Task: estimate the PBEsol+DMFT result for trigonal Nb₄V₂CN₅ (space group No. 156).
Answer: calculated Eg 0.00 eV

Q: What does MS-B86bl give for BaIr2Ni (space group R-3m)?
A: The calculated Eg is 0.00 eV.

Q: What does DFT (PBEsol) give for cubic Cs₂KRuH₆ (space group No. 225)?
A: The calculated Eg is 0.00 eV.

Q: What does HSE06 hybrid DFT give for YAlO3 (space group Pnma) (+1.2% uniaxial strain along [100])?
A: The calculated Eg is 7.36 eV.

Task: estimate the PBEsol+DMFT result for orthorhombic HfVGa (space group No. 74).
Answer: calculated Eg 0.00 eV

Task: estimate the HSE06 hybrid DFT result for rhombohedral Hg₃ZnSe₄ (space group No. 160).
Answer: calculated Eg 0.19 eV

Q: What does HISS give for tetragonal PdNi₈ (space group No. 139)?
A: The calculated Eg is 0.00 eV.

Q: What does BEEF-vdW give for rhombohedral CaBi₂HfO₆ (space group No. 146) ((0001) plane strained biaxially by -3.6%, remaining dimensions unchanged)?
A: The calculated Eg is 3.24 eV.

Q: What does DFT (PBEsol) give for rhombohedral KAgF₆ (space group No. 166) (at a pressure of 4.5 GPa) (remark: doubtful: two programs disagree under PBEsol)?
A: The calculated Eg is 1.22 eV.

Q: What does r2SCAN meta-GGA give for Si4C3Ge (space group I-42m) (+0.8% uniaxial strain along [001])?
A: The calculated Eg is 0.37 eV.

Q: What does HSE06 hybrid DFT give for monoclinic W₄Mo (space group No. 12)?
A: The calculated Eg is 0.00 eV.

Q: What does HSE06 hybrid DFT give for trigonal Hg₃Zn₃Se₅Te (space group No. 156)?
A: The calculated Eg is 0.60 eV.

Q: What does HSE06 hybrid DFT give for orthorhombic Sr₂Mg₃O₅ (space group No. 71)?
A: The calculated Eg is 3.34 eV.

Task: estimate the DFT (PBEsol) result for hexagonal Ni₂GaSb (space group No. 187).
Answer: calculated Eg 0.00 eV

Task: estimate the evGW0@r2SCAN result for tetragonal SnGe₃S₈ (space group No. 81) (in the SnGe₃Se₈ lattice).
Answer: calculated Eg 3.95 eV

Q: What does LAK give for laitakarite (Bi₄Se₃) (biaxial ε∥ = +1%, (0001) plane)?
A: The calculated Eg is 0.00 eV.

Q: What does HSE06 hybrid DFT give for monoclinic LiSnBr₃ (space group No. 11) (shear strain of +3.38% between the [100] and [010] directions)?
A: The calculated Eg is 3.29 eV.

Task: estimate the r2SCAN meta-GGA result for tetragonal Rh₂PtInB (space group No. 123) (in the Rh₂NiInB lattice).
Answer: calculated Eg 0.00 eV

Task: estimate the PBE0 result for tetragonal AgGa₂AsSe₂ (space group No. 119).
Answer: calculated Eg 1.52 eV

Task: estimate the HSE06 hybrid DFT result for orthorhombic ScGaAl₂N₄ (space group No. 65).
Answer: calculated Eg 3.47 eV

Q: What does LAK give for PbNbNO2 (space group I4cm)?
A: The calculated Eg is 1.47 eV.

Experiment gives MgZn2O3 (alloy, P63mc) a band gap of 3.99 eV (film, optical transmission).
Q: What does r2SCAN meta-GGA give for MgZn2O3 (space group P63mc)?
A: The calculated Eg is 1.88 eV.

Q: What does HSE06 hybrid DFT give for monoclinic Pb₄SiGe₅ (space group No. 8) (in the Sn₄SiGe₅ lattice)?
A: The calculated Eg is 0.00 eV.

Task: estimate the HSE06 hybrid DFT result for monoclinic Ag₂SnSeSTe (space group No. 9).
Answer: calculated Eg 1.02 eV

Q: What does rVV10 give for NbZnI4 (space group C2/m)?
A: The calculated Eg is 0.00 eV.

Q: What does HSE06 hybrid DFT give for trigonal Na₂TiF₆ (space group No. 162)?
A: The calculated Eg is 7.26 eV.

Task: estimate the HSE06 hybrid DFT result for tetragonal RuCuAl (space group No. 107).
Answer: calculated Eg 0.00 eV

Q: What does HSE06+D3(BJ) give for monoclinic Se₂I (space group No. 12)?
A: The calculated Eg is 1.03 eV.

Task: estimate the HSE06 hybrid DFT result for L12 Pt3Ga (space group Pm-3m).
Answer: calculated Eg 0.00 eV

Task: estimate the HSE06 hybrid DFT result for orthorhombic Mg₂SnO₄ (space group No. 36) (at a pressure of 5 GPa).
Answer: calculated Eg 4.61 eV

Q: What does HSE06 hybrid DFT give for monoclinic Y₆Ge₂TeSe₃ (space group No. 5)?
A: The calculated Eg is 0.00 eV.

Q: What does HSE06 hybrid DFT give for tetragonal AgMg₂GaO₄ (space group No. 121) (shear strain of +1.12% between the [001] and [100] directions)?
A: The calculated Eg is 2.44 eV.